Compound & Space group & Case & Method & Remark & Result & experimental value \\
\hline
Al4Pt3Sr2Ge & P-4m2 & point defect Pb_Ge, substituted fraction x = 1/4 & DFT (r2SCAN) & - & substitution energy 0.8 eV & - \\
InLaSr (11-20) & P63/mmc & 11.2 Å thin film & hybrid DFT (HSE06) & doubtful: the k-mesh, or the interpolation on it, may be too coarse & electron work function 3.2 eV & - \\
La2Au4AgGe3 & P-4m2 & neutral Ge-on-Au antisite (site 2 of 3), 30-atom cell, from the pure elements & hybrid DFT (HSE06) & doubtful: it includes the strain energy of another functional's geometry & E_form 0.8 eV & - \\
Zn2BeMgO4 (100) & I-42m & 6.6 Å thin film & DFT (PBEsol) & - & E_vac − E_CBM 5.7 eV & - \\
Pt9Sc2Y & P4/mmm & neutral point defect Vac_Pt (site 4 of 4), periodic cell with 24 atoms & DFT (PBEsol) & - & DOS near EF (about ±0.4 eV) 0.606 states/eV per atom & - \\
chalcopyrite MgSiP2 & I-42d & Ti substituting for Si, 1 in 8 & GW (G0W0 from r2SCAN) & - & calculated largest energy gap near the Fermi level 2.232 eV; calculated energy gap between occupied and unoccupied states 2.232 eV & undoped MgSiP2 (chalcopyrite, I-42d): band gap 2.34 eV (UV-vis-NIR transmittance) \\
GaCoSc2 & - & thin film exposing the (110) face, approximately 9 Å thick & DFT (PBEsol) & not the ground state & electron work function 3.6 eV & - \\
PtSeTe & P-3m1 & sheet, 3 layers & rev-vdW-DF2 & - & electron work function 5.3 eV & - \\
CuMgNaF6 (11-20) & P312 & 5.1 Å thin film & hybrid DFT (HSE06) & doubtful: the run may have ended in a false, metastable or unconverged electronic or spin state & mean nearest-neighbor separation 1.839 angstrom; shortest interatomic distance 1.737 angstrom & - \\
Zn4PS2Cl & I4/mmm & - & SevenNet-0 (machine-learned potential) & - & enthalpy of formation -0.4 eV/atom & - \\
YScPd2 & - & (110) film, about 7 Å thick & hybrid DFT (HSE06) & - & calculated band gap 0.0 eV & - \\
BiGaZr6 & Pm-3 & point defect Hg_Ga, substituted fraction x = 1/4 & GAM & doubtful: it includes the strain energy of another functional's geometry & substitution energy 1.4 eV & - \\
Al5Co2 & R-3m & - & DFT (r2SCAN) & - & net magnetic moment μ 0.2 μB/atom & - \\
RuTa3Se8 & Cm & point defect Bi_Se (site 3 of 4), substituted fraction x = 1/16 & r2SCAN+rVV10 & doubtful: the cells may differ in a second way, such as a distortion that only some of them made, so their differences needn't come from the stated change & DOS near EF (about ±0.4 eV) 0.353 states/eV per atom & - \\
CaRuC & P4/nmm & - & MS-PBEl & - & volume 19 Å³/atom & - \\
Pb2BaC2O6F2 & R-3m & 2D sheet, layer number N = 1 & DFT (PBEsol) & doubtful: it includes the strain energy of another functional's geometry & enthalpy of formation -2.0 eV/atom & - \\